AM05 run on MoO3 [P-421m] finished: atomic volume = 14.1 Å³ per atom; vs expt.: MoO3 (Pnma): volume = 12.69 Å³/atom (diffraction)
r2SCAN+D3(BJ)-ATM run on YScGe2O7 [C2], -0.8% biaxial strain in the (001) plane finished: computed energy band gap = 4.88 eV